Simulation summary

BLYP run on rock-salt potassium bromide (space group Fm3̄m, No. 225) finished: electronic contribution to the dielectric constant = 2.43; vs experiment: electronic permittivity 2.33 (NaCl type)
r2SCAN with independent particles and HSE06's gap run on rock-salt NaF (space group Fm-3m), on the r2SCAN structure finished: electronic contribution to the dielectric constant = 1.76; vs experiment: electronic permittivity 1.74 (rocksalt, long-wavelength electronic)
DFT (LDA) run on CsCl-type thallium(I) bromide finished: electronic contribution to the dielectric constant = 7.20; vs experiment: electronic permittivity 5.4 (table mostly at 300 K)
PBE+D3 run on Sr5Nb4O15 (space group P-3c1) finished: electronic contribution to the dielectric constant = 4.87
revPBE+D3 run on double perovskite barium magnesium tungstate finished: electronic contribution to the dielectric constant = 4.52
DFT (LDA) run on cubic strontium chloride finished: electronic contribution to the dielectric constant = 3.13; vs experiment: electronic permittivity 2.86 (Lorentz-oscillator analysis of infrared reflectivity)
r2SCAN0 run on tetragonal terbium phosphate finished: electronic contribution to the dielectric constant = 2.94
PBEsol+U run on CdCl2-type nickel(II) iodide (remark: on the crystal relaxed again in that, with a U of 6.2 eV on Ni) finished: electronic contribution to the dielectric constant = 6.46
DFT-r2SCAN run on eulytite (bismuth orthosilicate), on the r2SCAN+rVV10 structure finished: electronic contribution to the dielectric constant = 3.98
BLYP run on Sr(NO₃)₂ (strontium nitrate) (space group Pa3̄, No. 205) finished: electronic contribution to the dielectric constant = 2.44; vs experiment: electronic permittivity 2.46
r2SCAN0 run on Li3BO3 (space group P21/c) finished: electronic contribution to the dielectric constant = 2.43
DFT-r2SCAN run on dolomite (calcium magnesium carbonate), on the r2SCAN+D4 structure finished: electronic contribution to the dielectric constant = 2.66
DFT-r2SCAN run on cristobalite-type boron phosphate (space group I4̄, No. 82), on the r2SCAN+rVV10 structure finished: electronic contribution to the dielectric constant = 2.56; vs experiment: electronic permittivity 2.7 (tetragonal I-4, single crystal, in the basal plane, 300 K, FTIR reflectivity)
DFT-r2SCAN run on Ca2Mg5Si8O22(OH)2 (space group C2/m), on the r2SCAN+rVV10 structure finished: electronic contribution to the dielectric constant = 2.64
BLYP run on chalcopyrite AgGaS2 (space group I-42d) finished: electronic contribution to the dielectric constant = 7.45; vs experiment: electronic permittivity 5.7 (chalcopyrite)
DFT-PBE run on trirutile zinc tantalate finished: electronic contribution to the dielectric constant = 5.56
revPBE+D3 run on Ba₉SrTi₁₀O₃₀ (space group P4, No. 75) finished: electronic contribution to the dielectric constant = 6.02
DFT-r2SCAN run on stibnite antimony sulfide (space group Pnma, No. 62), on the r2SCAN+D4 structure finished: electronic contribution to the dielectric constant = 10.9; vs experiment: electronic permittivity 7.2 (in the basal plane, 320 K, infrared reflectance)
PBE0 run on rock-salt silver bromide (space group Fm3̄m, No. 225) finished: electronic contribution to the dielectric constant = 4.74; vs experiment: electronic permittivity 4.68
r2SCAN+D3 run on Dy₃Ga₅O₁₂ garnet finished: electronic contribution to the dielectric constant = 3.85
DFT-HSE06 run on rock-salt strontium oxide (space group Fm3̄m, No. 225) finished: electronic contribution to the dielectric constant = 3.36; vs experiment: electronic permittivity 3.46
revPBE run on kyawthuite (BiSbO4) (space group C2/c) finished: electronic contribution to the dielectric constant = 5.51
DFT-r2SCAN run on rhombohedral perovskite praseodymium aluminate finished: electronic contribution to the dielectric constant = 4.27
DFT-PBE run on NaBa₄Sb₃O₁₂ (space group Im3̄m, No. 229) finished: electronic contribution to the dielectric constant = 4.41
r2SCAN+D3 run on SrGa₂S₄ (strontium thiogallate) (space group Fddd, No. 70) finished: electronic contribution to the dielectric constant = 4.90
RPBE run on AlSb (space group F-43m) finished: electronic contribution to the dielectric constant = 11.9; vs experiment: electronic permittivity 10.24 (zincblende, from refractive index)
DFT-PBE run on LiFePO₄ (LFP) (space group Pnma, No. 62) finished: electronic contribution to the dielectric constant = 3.80
DFT-PBEsol run on PbF₂ (lead(II) fluoride) (space group Fm3̄m, No. 225) finished: electronic contribution to the dielectric constant = 3.40; vs experiment: electronic permittivity 2.9 (fluorite, approximate value)
r2SCAN with independent particles and HSE06's gap run on tetragonal scheelite BVO, on the r2SCAN structure finished: electronic contribution to the dielectric constant = 6.11
PBE0 run on Sr₂Nb₂O₇ (strontium pyroniobate) (space group Cmc2₁, No. 36) finished: electronic contribution to the dielectric constant = 4.05
DFT-PBEsol run on BiTeI (space group P3m1) finished: electronic contribution to the dielectric constant = 12.6; vs experiment: electronic permittivity 19 (in the basal plane)
r2SCAN+rVV10 run on rock-salt strontium selenide (space group Fm3̄m, No. 225) finished: electronic contribution to the dielectric constant = 4.73; vs experiment: electronic permittivity 4.24